Ag9In2Bi (P4/mmm) was studied in r2SCAN, where its formation energy equals 0.00 eV atom⁻¹.

Within r2SCAN, CaNiAs2 (P4/nmm) is found to have a Ca 3d projected DOS at the Fermi level (states/eV per Ca atom) of 0.31, a Ni 3d projected DOS at the Fermi level (states/eV per Ni atom) of 0.73, an As 4s projected DOS at the Fermi level (states/eV per As atom) of 0.021 and an As 4p projected DOS at the Fermi level (states/eV per As atom) of 0.45.

BaGa2Sb2 (Pnma) was studied in r2SCAN+rVV10, where its B/G ratio equals 1.49, its longitudinal speed of sound equals 3.71 km/s, its transverse sound velocity equals 2.21 km/s, its average acoustic velocity equals 2.44 km/s, its θ_D equals 237 K and its κ_ph,min equals 0.48 W/m-K.

Within r2SCAN, Ca5ScIn6 (Immm) is found to have a product of resistivity and electron mean free path along the least favourable axis of 22.1 ×10⁻¹⁶ Ω m².

Within r2SCAN, YbCu4Ag (F-43m) (remark: metallic, and in good metals electrons carry most of the heat) is found to have a B/G ratio of 2.75, a longitudinal speed of sound of 4.03 km/s, a transverse sound velocity of 2.00 km/s, an average acoustic velocity of 2.24 km/s, a θ_D of 272 K and a κ_ph,min of 0.74 W/m-K. Experiment gives YbCu4Ag (F-43m) a Debye temperature of 279 K (calorimetric, relaxation calorimetry).

Within r2SCAN shifted to the HSE06 gap, Li2Mg2Si4O11 (P-1) is found to have a threshold energy for direct absorption of 1 per micrometer of 7.38 eV, a calculated excess of the optical onset over the energy gap of 0.42 eV, a threshold energy for direct absorption of 10 per micrometer of 8.38 eV, an α_dir(589 nm) of 0.00 per μm and a theoretical maximum power conversion efficiency of a 0.5 μm thick solar cell from direct absorption of 0.0 %.

PbPdO2 (Imma) was studied in r2SCAN, where its ⟨V_Bader⟩(Pb) equals 21.4 Å³, its ⟨V_Bader⟩(Pd) equals 16.4 Å³ and its ⟨V_Bader⟩(O) equals 11.5 Å³.

MgCoGe2 (Cmcm) was studied in r2SCAN, where its closest Co–Ge contact distance equals 2.43 angstrom and its closest Mg–Co contact distance equals 2.58 angstrom.

MnTi(BO3)2 (R-3) was studied in r2SCAN+U, where its G equals 78.4 GPa, its Young's modulus E equals 201 GPa, its negative ratio of transverse to axial strain equals 0.28, its ρ_calc equals 3.82 g/cm³, its bulk modulus equals 148 GPa and its Ranganathan–Ostoja-Starzewski anisotropy index equals 0.99.

Within r2SCAN+U, SrGeVO5 (C2/c) is found to have a cell volume per atom of 12.5 Å3/atom.

Sc2NiCu (P4/mmm) was studied in r2SCAN, where its unscreened intraband plasma energy equals 6.12 eV, its minimum unscreened ħω_p over polarizations equals 5.99 eV, its energy of the lowest-lying plasmon equals 13.23 eV, its LSPR quality factor −ε′/ε″ (λ = 633 nm) equals 0.11, its total solar absorptance of an opaque surface equals 40 % and its daylight transmittance of a 10 nm film equals 49 %.

Within r2SCAN, Ca2La2In2N (I4_1/amd) is found to have a Ca 3d projected DOS at the Fermi level (states/eV per Ca atom) of 0.25, a La 5d projected DOS at the Fermi level (states/eV per La atom) of 0.77, a La 4f projected DOS at the Fermi level (states/eV per La atom) of 0.075, an In 5s projected DOS at the Fermi level (states/eV per In atom) of 0.039, an In 5p projected DOS at the Fermi level (states/eV per In atom) of 0.21 and a N 2p projected DOS at the Fermi level (states/eV per N atom) of 0.034.

MgZnCo4S8 (F-43m) was studied in HSE06, where its calculated lowest direct bandgap equals 2.61 eV and its calculated band gap in the presence of spin-orbit coupling equals 1.81 eV.

RbUSbO6 (Imma) was studied in r2SCAN, where its electron mass parallel to the b-axis equals 10 m₀.

Within r2SCAN, FeCo3Ga2 (P4/mmm) is found to have an ε_2^inter(0.5 eV) of 26, an ε_2^inter(0.75 eV) of 14, an ε_2^inter(1 eV) of 13, an ε_2^inter(1.25 eV) of 22, an ε_2^inter(1.5 eV) of 21 and an ε_2^inter(2 eV) of 27.

Within r2SCAN+U, WO2 (P4_2/mnm) is found to have a reflectivity (450 nm) of 10 %, a reflectivity (550 nm) of 20 %, a reflectivity (633 nm) of 20 % and a reflectivity (650 nm) of 19 %.

Within r2SCAN, berlinite (AlPO4) (P3121) is found to have a hole effective mass in the ab plane of 15 m₀ and a hole effective mass along the c axis of 3.6 m₀.

Within r2SCAN+rVV10, TlS3Br (P-1) is found to have a m_dh* of 2.0 m₀, an effective density of states for holes at T = 300 K of 7e+19 per cm³ and an energy spacing of the two uppermost valence bands of 0.00 eV.

Within r2SCAN, PtCuGa (C2/m) is found to have a mean Bader charge on platinum atoms of -0.81 e, a mean Bader charge on copper atoms of 0.20 e and a mean Bader charge on gallium atoms of 0.61 e.

MoCoZn (I4mm) was studied in r2SCAN, where its reflectivity (450 nm) equals 56 %, its reflectivity (550 nm) equals 58 %, its reflectivity (633 nm) equals 59 % and its reflectivity (650 nm) equals 59 %.

Within r2SCAN, TaNb2Ge6 (C222) is found to have an incompressibility of 158 GPa.

Tl2CaSnCl6 (R3) was studied in r2SCAN+rVV10 shifted to the HSE06 gap, where its threshold energy for direct absorption of 1 per micrometer equals 4.17 eV, its calculated excess of the optical onset over the energy gap equals 0.16 eV, its threshold energy for direct absorption of 10 per micrometer equals 4.51 eV, its α_dir(589 nm) equals 0.00 per μm and its theoretical maximum power conversion efficiency of a 0.5 μm thick solar cell from direct absorption equals 0.0 %.

ZrTi2Sn (Cmcm) was studied in r2SCAN, where its d ln M/d ln V equals 5.22 and its bulk modulus equals 113 GPa.

Within r2SCAN, MgRhGa (I4mm) is found to have an ε_2^inter(0.5 eV) of 31, an ε_2^inter(0.75 eV) of 22, an ε_2^inter(1 eV) of 15, an ε_2^inter(1.25 eV) of 15, an ε_2^inter(1.5 eV) of 20 and an ε_2^inter(2 eV) of 13.